compound, symmetry, case, measured, method, remark, result
Ge₃SSe₂, Immm, -, -, r2SCAN, -, density 5.301 g/cm³; mean distance to the nearest neighbour 2.746 Å; lattice constant a 3.918 Å; lattice constant b 5.550 Å; lattice constant c 11.75 Å; mean distance from the Ge site to its 6 nearest neighbours 2.772 Å
InAlN₂, P3m1, +2% uniaxial strain along [0001], "Al0.5In0.5N (alloy, wurtzite, P63mc): optical gap 2.56 eV (film, sputtered on sapphire, degenerate n-type 10^20-10^21 cm-3, Burstein-Moss shifted)", HSE06@PBE, -, calculated band gap 1.73 eV
CrMoN₂, R-3m, -, -, PBE, not the ground state, density 7.622 g/cm³; mean distance to the nearest neighbour 2.096 Å; lattice constant a 2.946 Å; lattice constant c 15.30 Å; mean distance from the Cr site to its 6 nearest neighbours 2.066 Å
Chevrel-phase LiMo6Se8, R-3, -1.5% biaxial strain in the (0001) plane, -, PBEsol, -, strain normal to the (0001) plane 1.045 %
ScNbMo₂Fe₂, Imm2, -, -, PBEsol, -, longest distance from Nb to its first shell of neighbours 3.128 Å
WMoC₂, Pmm2, -0.8% uniaxial strain along [010], -, PBE, -, volume 10.4 Å³ per atom
BaSrZrTiO₆, Pmm2, +3% biaxial strain in the (001) plane, -, rSCAN, doubtful, hole mass (harmonic mean over directions) 1.573 m_e
GeSi₄C₅, P3m1, -, -, GFN1-xTB (tight binding), -, mean electron mass 0.54 electron masses
PdNi, R-3m, -0.5% uniaxial strain along [11-20], -, PBE, -, calculated band gap 0.00 eV
YNbO₄ (yttrium niobate), P-4m2, -, -, LDA, doubtful: it includes the strain energy of another functional's geometry, energy of formation -3.41 eV per atom
InGaTe₂, P3m1, -, -, vdW-DF-cx, doubtful: it includes the strain energy of another functional's geometry, energy of formation -0.30 eV per atom
LaRhSi₃, I4mm, -, -, PBEsol, -, "resistivity times mean free path, ρλ (along c) 19.81 10⁻¹⁶ Ω m²"
SiSbAsO₇, P6₃, at 5 GPa, -, PBE, -, calculated smallest direct gap 2.237 eV
B2 AuZn, Pm-3m, -, "C11 141.8 GPa (single crystal, ultrasonic pulse echo), C12 133.9 GPa (single crystal, experiment)", BLYP, -, density of states within about 0.2 eV of the Fermi level 0.257 states/eV per atom; mean Fermi velocity 15.23 10⁵ m/s; shear modulus (Hill average) 8.26 GPa; Young's modulus (Hill average) 23.99 GPa; elastic constant C11 87.11 GPa; elastic constant C12 82.70 GPa
HfZrN₂, P-6m2, -, -, LDA, -, volume 11.3 Å³ per atom
Cd2TeSe, Cm, -3% uniaxial strain along [010], -, r2SCAN, -, volume 31.7 Å³ per atom